Computed values

indium oxide (In2O3) (R3m) | SCAN | calculated band gap E_g: 1.04 eV [experiment: In2O3 (bixbyite, Ia-3): band gap 2.93 eV]
GaO3PSr3 (P63/mmc) | HSE06 | calculated band gap E_g: 1.54 eV
pseudobrookite-type aluminum titanate | HSE06 | calculated band gap E_g: 4.75 eV
CuPbSeTe (Amm2) | rVV10 | calculated band gap E_g: 0.00 eV
Ba2MnO6Sn (Fm-3m) | r²SCAN (remark: not the ground state) | calculated band gap E_g: 0.50 eV
O4WZr (Imm2), lattice fixed to that of WMoO4 | WC | calculated band gap E_g: 0.00 eV
Al2S2Te (Cc) | r²SCAN+D3(BJ) | calculated band gap E_g: 1.65 eV
ZrNbVW (F-43m) | HSE06 | calculated band gap E_g: 0.00 eV
O4RbSe (P-1) | HSE06 | calculated band gap E_g: 5.74 eV
Al5AsPSb3 (Imm2), at a pressure of 3 GPa | evGW0@r²SCAN | calculated band gap E_g: 1.65 eV
delafossite CuO2Y (R-3m), +2.4% biaxial strain parallel to (0001) | PBEsol | calculated band gap E_g: 2.47 eV [experiment: unstrained CuO2Y (phase not stated): optical gap 3.5 eV]
Bi2Br3IP2Te4 (Cm) | GW (G₀W₀@r²SCAN) | calculated band gap E_g: 0.97 eV
Rb2NaInF6 (I4/m), +3.6% biaxial strain in the (110) plane | r²SCAN | calculated band gap E_g: 6.27 eV
Al2N3P3Si2Sr2 (P1) | vdW-DF2 | calculated band gap E_g: 1.60 eV
Cr4GaPtS8 (F-43m) | LDA | calculated band gap E_g: 0.00 eV
B3N2P (Imm2), +2.4% biaxial strain in the (100) plane | HSE06 | calculated band gap E_g: 1.25 eV
Bi2O2Te (I4/mmm) | HSE06 (remark: doubtful) | calculated band gap E_g: 0.29 eV
AlCu4Sc (F-43m) | HSE12s | calculated band gap E_g: 0.00 eV
KGa2F7 (Cmmm), on the lattice of KSc2F7 | r²SCAN | calculated band gap E_g: 3.77 eV
potassium hexafluorotantalate (KTaF6) (R-3m), lattice fixed to that of TlTaF6 | LDA | calculated band gap E_g: 6.19 eV
tellurium (Te) (P3121), uniaxial strain ε = -1% along [0001] | r²SCAN | calculated band gap E_g: 0.64 eV [experiment: unstrained Te (P3121): band gap 0.33 eV (298 K)]
Cu2Se3Si (Imm2) | HSE06 (remark: doubtful) | calculated band gap E_g: 0.62 eV
silicon tetrafluoride (SiF4) (I-43m), at a pressure of 2 GPa | TASK | calculated band gap E_g: 11.71 eV
Hf2Se4BrCl3 (P1) | vdW-DF-cx | calculated band gap E_g: 1.35 eV
LiCd2GaO4 (I-42m) | r²SCAN | calculated band gap E_g: 1.43 eV
SnGeSi6 (P-42m) | GFN1-xTB (tight binding) | calculated band gap E_g: 0.00 eV
Ga2Ir2Y (I4/mmm) | HSE06 | calculated band gap E_g: 0.00 eV
RhRu (Pm-3m), lattice fixed to that of RhAl | optB88-vdW | calculated band gap E_g: 0.00 eV
Mg2SeTe (P3m1), at a pressure of 3 GPa | HSE06 | calculated band gap E_g: 2.80 eV
AlMgZn (F-43m) | r²SCAN+rVV10 | calculated band gap E_g: 0.00 eV
CuSnZr (P-6m2) | LDA | calculated band gap E_g: 0.00 eV
strontium zinc oxide (SrZnO2) (R-3m), at a pressure of 3 GPa | HSE06 | calculated band gap E_g: 3.93 eV [experiment: SrZnO2 (Pnma): band gap 3.95 eV (nanostructure, optical absorption edge)]